Simulation summary

1. ordered Si$_{0.5}$Ge$_{0.25}$Sn$_{0.25}$ (space group P3m1, No. 156), uniaxial strain ε = +0.5% along [0001]: MACE-MPA-0 (machine-learned potential) atomic volume 25 Å³ per atom
2. SrHfO3 (space group Cmcm), +0.5% uniaxial strain along [100]: MACE-MPA-0 (machine-learned potential) atomic volume 14 Å³ per atom
3. CuScI$_3$Br (space group Cm, No. 8), keeping the CuGaI$_3$Br lattice: PBE+D3(BJ) avg. NN distance r$_{NN}$ 2.682 Å, average distance from the Sc site to its 6 nearest neighbors 2.800 Å
4. Ta$_2$CoCu (space group P4/mmm, No. 123): PBE electronic density of states near the Fermi level (within about 0.2 eV) 1.053 states/eV per atom, Fermi-surface average of v$_F$ 3.344 10⁵ m/s
5. CdZnSSe (space group Cm, No. 8): SCAN direction-averaged hole mass m$_h$ (harmonic mean) 0.364 m_0
6. Sr₂RuSnO₆ (space group I4/m), +1.2% axial strain in the [100] direction: PBE (remark: not the ground state) electronic density of states near the Fermi level (within about 0.2 eV) 0.396 states/eV per atom, spin polarisation near the Fermi level -99.56 %, largest atomic spin magnetic moment 1.415 μ_B, E$_{strain}$ 0.696 meV/atom, uniaxial stress (+ tensile, − compressive) 1.829 GPa
7. SrAg2Si2 (space group I4/mmm), +1% biaxial strain in the (001) plane: PET-OMAD-S (machine-learned potential) E$_{strain}$ 1.266 meV/atom, average in-plane stress (tensile positive) 1.094 GPa
8. paraelectric LiNbO$_3$, under 6 GPa: HSE03 computed smallest valence-to-conduction band gap at the same k-point 3.668 eV [experimental value: LiNbO3 (R3c) at ambient pressure: smallest direct gap = 4.12 eV (optical absorption)]
9. SbAuNiSn (space group P3m1): PBE formation energy per atom -0.2 eV atom⁻¹
10. CuAlTi$_2$O$_6$ (space group R3, No. 146): PBEsol (remark: without LO-TO splitting) highest optical phonon frequency at Γ 708 cm-1
11. ordered Ga$_{0.5}$Al$_{0.5}$N (space group P3m1, No. 156): optB88-vdW computed band-gap energy 2.7 eV
12. In$_2$GaAlS$_6$ (space group R3, No. 146): SevenNet-l3i5 (machine-learned potential) lowest q = 0 optical phonon frequency ν$_{opt}$ (minus sign if imaginary) 63.93 cm-1
13. MgRe$_4$O$_8$ (space group R$\bar{3}$m, No. 166): PBEsol formation energy per atom -1.4 eV atom⁻¹
14. Ag3AsS3 (space group R3c), +1.5% uniaxial strain along [0001]: PBEsol lattice constant a 10.57 Å, cell parameter along the c axis 8.914 Å, density 5.712 g/cc, avg. NN distance r$_{NN}$ 2.348 Å, shortest center-to-vertex distance in the As coordination polyhedron 2.300 Å, maximum first-shell As–neighbour separation r$_{max}$ 2.300 Å [experimental value: unstrained Ag3AsS3 (proustite, R3c): a = 10.79, c = 8.69 Å, density = 5.63 g/cm³ (single crystal)]
15. Fe$_5$Co$_2$Pt$_2$Ni (space group P4/mmm, No. 123): PBEsol atomic volume 12 Å³ per atom
16. HfSiO$_4$ (space group C2, No. 5): LDA (remark: doubtful: it includes the strain energy of another functional's geometry) formation energy per atom -3.2 eV atom⁻¹ [experimental value: HfSiO4 (hafnon (zircon structure), I41/amd): formation enthalpy = -2050.6 kJ/mol, or -3.5422 eV/atom (298 K, drop solution calorimetry)]